Computed values

Q: What does HSE give for NaPbMgInSe₄ (space group Imma)?
A: The calculated bandgap energy is 0.26 eV.

Q: What does r²SCAN give for Sr₆Mg₂₃Cd (space group Fm-3m)?
A: The calculated bandgap energy is 0.00 eV.

Q: What does HSE give for RhBO₃ (space group P6₃22)?
A: The calculated bandgap energy is 3.00 eV.

Task: estimate the GGA-PBEsol result for Sc2NiIn (space group Fm-3m).
Answer: calculated bandgap energy 0.00 eV

Q: What does G0W0 with spin-orbit coupling give for indium arsenide (InAs) (space group P4₂/mnm)?
A: The calculated bandgap energy is 0.37 eV.
Experiment gives InAs (F-43m) a band gap of 0.35 eV (298 K).

Task: estimate the HSE result for phosphorus trifluoride (PF₃) (space group P6₃mc).
Answer: calculated bandgap energy 7.33 eV

Q: What does HSE give for Fe₂Si₃ (space group P-4c2)?
A: The calculated bandgap energy is 0.70 eV.

Task: estimate the GW (G0W0 from r2SCAN) result for MoO3 (space group P31c) (start: r²SCAN).
Answer: calculated bandgap energy 4.15 eV
When MoO3 (Pnma) is measured, the optical gap is 3.05 eV (approximate).

Q: What does HSE give for cubic perovskite barium metasilicate (space group Pm-3m)?
A: The calculated bandgap energy is 3.16 eV.

Q: What does HSE give for MgAs₂Te₄ (space group R-3m)?
A: The calculated bandgap energy is 1.00 eV.

Task: estimate the DD-r2SCANH with spin-orbit coupling result for ordered Ga₀.₂Al₀.₈Sb (space group I-4).
Answer: calculated bandgap energy 1.55 eV
As measured, Ga0.2Al0.8Sb (alloy, F-43m) has a band gap of 1.49 eV (300 K, cast ingot, p-type 8.6e17 to 2.8e18 cm-3, optical).

Q: What does HSE give for YSiBrF₄ (space group P2₁/m)?
A: The calculated bandgap energy is 3.05 eV.

Q: What does HSE give for DyHS (space group P4/nmm) (remark: 4f levels left out)?
A: The calculated bandgap energy is 0.81 eV.

Q: What does HSE give for Sr₃PbO₄ (space group Pm-3m)?
A: The calculated bandgap energy is 2.18 eV.

Q: What does HSE give for CaBeAsP (space group P2₁/m)?
A: The calculated bandgap energy is 0.64 eV.

Task: estimate the HSE result for Hf₂SnO₆ (space group Pbcn).
Answer: calculated bandgap energy 5.22 eV

Task: estimate the DD-RSH-CAM with spin-orbit coupling result for AgMgBeAlTe₄ (space group I-4).
Answer: calculated bandgap energy 2.85 eV

Q: What does HSE give for Ba₆Gd₂Te₃O₁₈ (space group P-3)?
A: The calculated bandgap energy is 4.61 eV.

Task: estimate the r²SCAN result for Ca₃BeAl₆O₁₃ (space group R3m).
Answer: calculated bandgap energy 4.45 eV

Q: What does GGA-PBEsol give for BaPt2B2 (space group I4/mmm)?
A: The calculated bandgap energy is 0.00 eV.

Q: What does r²SCAN give for NaPb2LaSe4 (space group Imma)?
A: The calculated bandgap energy is 1.41 eV.

Task: estimate the HSE result for praseodymium borate (PrBO₃) (space group C2/c) (remark: 4f levels left out).
Answer: calculated bandgap energy 6.43 eV

Task: estimate the HSE result for lanthanum iodide (LaI₃) (space group R-3c).
Answer: calculated bandgap energy 3.80 eV
Experimentally, LaI3 (Cmcm) has a band gap of 3.3 eV.

Task: estimate the r²SCAN result for Rh3Ir5Sb8Se6S2 (space group P1).
Answer: calculated bandgap energy 0.98 eV